Calculated properties

r²SCAN run on monoclinic dibismuth tetroxide (C2/c) finished: cell parameter a = 12.42 angstrom, b = 5.164 angstrom, c-axis length = 5.605 angstrom, mass per unit volume = 9.336 g/cm^3, mean nearest-neighbor separation = 2.109 angstrom, conventional-cell β = 107.5 ° [lab value: a = 12.367, b = 5.118, c = 5.567 Å (powder diffraction, on the paper's own axes)]